Simulation summary

In experiments on bulk Cu3Sn (phase not stated), the band gap is 0 eV (a metal, no gap).
Q: What does r²SCAN give for the intermetallic Cu3Sn (11-20) surface [P63/mmc] (slab thickness = 8.2 Å)?
A: The calculated band gap is 0.00 eV.

Q: What does BEEF-vdW give for the (10-11) surface of Fe4Ni [R-3m] (6.3 Å film)?
A: The mean density of states in a window of roughly ±0.2 eV centred on EF is 1.072 states/eV per atom, the electron spin polarization in an energy window around EF is -72.61 % and the highest spin moment of any atom is 2.860 Bohr magnetons.

Q: What does HISS give for Sc4SbBi3 [P2/c]?
A: The calculated band gap is 0.00 eV.

Q: What does HSE give for a (001)-oriented surface of scandium platinum germanide (ScPtGe) [Pnma] (slab thickness = 11.1 Å) (remark: doubtful)?
A: The mean density of states in a window of roughly ±0.2 eV centred on EF is 0.376 states/eV per atom.

Task: estimate the HSE result for the intermetallic CoPd4Al5 (110) surface [P4/mmm] (slab thickness = 6.3 Å).
Answer: mean density of states in a window of roughly ±0.2 eV centred on EF 0.300 states/eV per atom, electron spin polarization in an energy window around EF 0.40 % and highest spin moment of any atom 1.639 Bohr magnetons

Q: What does PBEsol+D3(BJ) give for a neutral vacancy on the Al sublattice (5-fold site) in intermetallic Sr2Ag4ZnAl3 [P-4m2] (40-atom cell, chemical potentials of the pure elements) (remark: doubtful: it includes the strain energy of another functional's geometry)?
A: The formation enthalpy is 1.17 eV.

Task: estimate the GGA-PBEsol result for the (100) surface of Mg3La2Pd2 [C2/m] (9.6 Å film).
Answer: work function φ 3.03 eV

Experiment gives Cu2ZnI4 (I-42m) a band gap of 3.1 eV (film, optical absorption).
Task: estimate the HSE result for Cu2ZnI4 [I-42m].
Answer: calculated width of the largest electronic gap close to EF 3.099 eV and calculated energy separation between the highest filled and lowest empty states 3.099 eV